Compound; Space group; System; Theory; Remark; Atomic volume [A^3/atom]; lab value
YRu2GeP; I4mm; -; DFT (r2SCAN); -; 16.6; -
ZnO; I4cm; -1.5% biaxial strain in the (110) plane; Tersoff (force field); doubtful: it relaxed to a cell whose proportions differ from the given one's by over 8%; 14.1; unstrained ZnO (P63mc): volume = 11.80 Å³/atom (diffraction)
orthorhombic In2La3; Immm; ε_biax = -2.4% in the (010) plane; r2SCAN+SOC; -; 31.2; -
rhombohedral BiMgO3; R-3; ε_biax = -2% in the (10-10) plane; DFT (r2SCAN); -; 13.1; -